DFT results

r2SCAN+rVV10 predicts that rhombohedral C3In2N6 (R-3c) has a density of 3.80 g/cm³, an energy above competing phases of 1 meV/atom and a cohesive energy of 5.27 eV/atom. r2SCAN+rVV10 predicts that ZnAuB4C16N16 (C2/m) has a bulk modulus of 19 GPa. r²SCAN gives an isolated Co solute atom in tetragonal Hf4N4Sc (I4/m) a heat of solution of Co of 1.98 eV, a heat of solution of Co at saturation of 2.45 eV and a change of volume by one atom of Co of -3.6 Å³. r²SCAN predicts that cubic AlMn3(110) surface (Fm-3m) has a surface energy of 1.56 J/m2. r²SCAN predicts that cubic HfO2 (Fm-3m) has a density of 10.93 g/cm³ and an energy above competing phases of 79 meV/atom. Measurements on it find a density of 10.43 g/cm³ (cubic). r²SCAN predicts that orthorhombic AlTaZn(100) surface (Amm2) has an adsorption energy of whole CO2 in r2SCAN of -1.99 eV. evGW0 predicts that spinel Y2CdSe4 (Fd-3m) has a theoretical band gap of 2.15 eV. r²SCAN gives orthorhombic GaHfRh (Pnma) a shear modulus of 39 GPa and a Young's modulus of 109 GPa. r²SCAN predicts that hexagonal Al2MnSi(10-12) surface (P6_3/mmc) has a work function of 4.23 eV. r²SCAN predicts that monoclinic Ga16La7O36Os (Cm) has a volume of 12.7 Å³/atom. r2SCAN+rVV10 predicts that tetragonal Nb5Pd2 (I4/mmm) has a density of 9.46 g/cm³, an energy above competing phases of 21 meV/atom, a cohesive energy of 6.30 eV/atom and a states at Fermi level of 0.87 per eV per atom. r2SCAN+rVV10 predicts that Hf2Zr3N4 (C2/m) has a volume of 13.1 Å³/atom. r2SCAN+D4 gives monoclinic LiNO2·H2O (P2_1/c) a formation energy of -1.04 eV/atom. Experiment gives it a formation enthalpy of -676.1 kJ/mol for LiH2NO3 (298.15 K, National Bureau of Standards evaluation of thermochemical measurements). r2SCANh predicts that trigonal Ag3Ge4La12NaS28 (P3) has a density of 4.78 g/cm³ and an energy above competing phases of 10 meV/atom. the study of adsorption in HSE06+D4 (starting from r2SCAN's structures) predicts that the (10-11) surface of DyIr3B2 (P6/mmm) has an adsorption energy of S by HSE06+D4 of -2.73 eV. HSE06 with spin-orbit coupling where it matters, at 300 K predicts that GaAl2N3 (Cmc21) has a density-of-states mass of the electrons in HSE06 of 0.29 mₑ. r²SCAN predicts that rhombohedral Ba8CrLa15O32(10-11) surface (R-3m) (remark: may be polar) has a surface energy of 1.01 J/m2. r2SCAN with independent particles and HSE06's gap gives cubic CoGa2O4 (Fd-3m) (gap: HSE06, wavelength: 589, thickness: 500) an absorption coefficient at 589 nm of 0.00 per μm, a limiting solar efficiency of a film 500 nm thick of 0.0 %, an electronic permittivity by independent particles of 3.59 and a Abbe number of 41.0. HSE gives Y3O4Br (Cmcm) a theoretical band gap of 5.77 eV. r²SCAN predicts that monoclinic InNb3O9(10-2) surface (P2_1/m) has an ionization potential of 7.29 eV. r2SCAN0 predicts that cubic BaF48Sn8Sr7 (Fm-3m) has a theoretical band gap of 9.60 eV. r2SCAN+rVV10 gives monoclinic Mg6SrZn3 (C2/m) a volume of 21.3 Å³/atom. r²SCAN gives Cs12ScIr3F28 (Immm) (remark: the magnetic order is undecided) a magnetic moment of 0.00 μB/atom. r²SCAN gives hexagonal Ir3Mg5O12 (P-62m) (remark: the magnetic order is undecided) a magnetic moment of 0.09 μB/atom. vdW-DF3-opt2 gives Sc2Cl3 (C2/m) a magnetic moment of 0.00 μB/atom. r2SCAN+rVV10 predicts that the (011) surface of CsPI3 (P21/c) has a surface energy of 0.21 J/m2. GGA-PBEsol gives tetragonal Ge2Hf3(100) surface (P4/mbm) a surface energy of 2.11 J/m2. r2SCAN+rVV10 predicts that orthorhombic AlAsGaP (I2_12_12_1) has a magnetic moment of 0.00 μB/atom. r²SCAN gives rhombohedral B2CaGeO6(10-14) surface (R-3) an ionization potential of 6.93 eV. r²SCAN gives triclinic Li8Mn4O11 (P1) a formation energy of -2.21 eV/atom. HSE predicts that moganite (O2Si) has a theoretical least direct gap of 8.03 eV. Measurements on O2Si (P42/mnm) find an optical gap of 8.75 eV (single crystal, 290 K, optical absorption threshold). r²SCAN predicts that MnGa35N36 (Cm) (remark: the magnetic order is undecided) has a largest atomic moment of 3.22 μB, a magnetisation of 0.06 T and a lead of parallel spins over the best other order of 0.0 meV per magnetic atom.